How well do first-principles methods describe RbAlF4 (Pmmn)?

Volume
- expt.: 13.63 Å³/atom (diffraction)
- expt.: 13.51 Å³/atom (diffraction)
- calculated, PET-MAD-S 1.6 (machine-learned potential): 13.64 Å³/atom
- calculated, r2SCAN: 13.63 Å³/atom
- calculated, PBE: 14.62 Å³/atom